Computed values

Calculations on Rb₃SrB₂O₆ in P3̄m1, trigonal with r²SCAN yield an atomic volume of 17.7 Å3/atom.
Calculations on GaIn₇ in Fm3̄m, cubic with r²SCAN yield an atomic volume of 25.2 Å3/atom.
With r2SCAN+rVV10, we obtain for C₇H₇N₃ in Pca2₁, orthorhombic an atomic volume of 9.3 Å3/atom.
With r²SCAN, we obtain for PuB₂ in P6/mmm, hexagonal an atomic volume of 11.8 Å3/atom. Experiment gives it a volume of 11.57 Å³/atom (diffraction).